{"formula": "Zn4Se3S", "sg": "R3m", "xc": "r²SCAN+rVV10", "V/N [A^3/atom]": 21.6}
{"formula": "gamma-Ca2SiO4", "sg": "Pnma", "xc": "r²SCAN+rVV10", "V/N [A^3/atom]": 13.6, "measured": "volume 13.72 Å³/atom (diffraction)"}
{"formula": "Na2Ti3O7", "sg": "P21/m", "xc": "r²SCAN", "r2SCAN-BTE phonon thermal conductivity at room temperature, maximised over all directions [W/(m K)]": 2.84}
{"formula": "LaSnO", "sg": "P4/nmm", "case": "(101)-oriented surface", "xc": "r²SCAN", "electron work function [eV]": 3.25}
{"formula": "SbSiSe", "sg": "P-1", "xc": "Boltzmann equation in r²SCAN+rVV10", "relative coherence contribution to the lattice thermal conductivity at room temperature (BTE, r2SCAN) [%]": 0.98, "lattice thermal conductivity anisotropy ratio κ_max/κ_min at room temperature (BTE, r2SCAN)": 10.05, "smallest principal value of the lattice thermal conductivity tensor at room temperature from the Boltzmann transport equation with r²SCAN [W/(m K)]": 0.96, "average phonon linewidth-to-frequency ratio at room temperature from the Boltzmann transport equation with r2SCAN [%]": 0.93, "average κ_lat (r2SCAN+vdW, 300 K) [W/(m K)]": 4.54}
{"formula": "MgHfF6", "sg": "Fm-3m", "xc": "r²SCAN", "position of the strongest Raman peak above 50 cm⁻¹ [cm⁻¹]": 261, "scattering efficiency S of the strongest band at Raman shifts above 50 cm⁻¹ [10⁻⁹ per cm and steradian]": 18.2, "Raman efficiency summed over all non-longitudinal modes above 50 cm⁻¹ [10⁻⁹ per cm and steradian]": 26.7, "fraction of the total integrated Raman intensity in the strongest peak [%]": 68, "maximum phonon frequency ω_max at the Gamma point (no NAC) [cm⁻¹]": 668}
{"formula": "SrCuF4", "sg": "I4/mcm", "xc": "Boltzmann equation in the hybrid HSE06", "wave-like tunneling fraction of κ_L at room temperature from the Boltzmann transport equation with HSE06 [%]": 9.47, "mean relative phonon linewidth at room temperature (BTE, HSE06) [%]": 3.69}
{"formula": "Sc4GeSe2", "sg": "Cmcm", "xc": "r²SCAN", "remark": "the magnetic order is undecided", "highest magnetic moment on any atom [μB]": 0.09, "μ_0M [T]": 0.04, "magnitude of the spin polarization at the Fermi level [%]": 10, "energy of the lowest non-ferromagnetic order relative to the ferromagnetic state [meV per magnetic atom]": 1}
{"formula": "Li8Pb3", "sg": "R-3m", "xc": "r²SCAN+rVV10", "enthalpy of formation [eV/atom]": -0.38}
{"formula": "AgMg2GaSe4", "sg": "I-42m", "case": "temperature: 300, mass of: Se, mass: 32.1", "xc": "Boltzmann equation in r²SCAN, with Se's mass set to 32.1", "off-diagonal share of the phonon thermal conductivity at room temperature from r2SCAN Boltzmann transport with one atomic species assigned a different mass [%]": 4.84, "4-phonon to total scattering rate ratio τ_4ph⁻¹/τ_tot⁻¹ for heat-carrying modes with one element's mass rescaled (phonon BTE, r2SCAN, 300 K) [%]": 21.4, "Λ_50 at room temperature (phonon BTE, r2SCAN, mass of one element changed) [nm]": 51.5, "lattice thermal conductivity along the a axis at room temperature from the Boltzmann transport equation in r2SCAN with the atomic mass of one element changed [W/(m K)]": 3.13, "κ_l,b (300 K, BTE, r2SCAN, mass substitution on one element) [W/(m K)]": 3.13, "phonon thermal conductivity in the c direction at room temperature from the BTE with r2SCAN force constants and one element assigned a different mass [W/(m K)]": 2.70}
{"formula": "Ga2SbSe4", "sg": "P4/nnc", "xc": "DD-RSH-CAM with spin-orbit coupling", "computed difference between the lowest direct and fundamental band gaps (E_dir − E_g) in DD-RSH-CAM [eV]": 0.12}
{"formula": "Mg3Pd", "sg": "P63/mmc", "xc": "r²SCAN", "width of the spectral range with hyperbolic behavior [eV]": 0.00, "CIE 1976 a,b chroma": 3.7, "color coordinate L*": 84, "CIE a*": 3, "b* value": 2, "plasma energy (minimum over polarisation directions) [eV]": 6.83}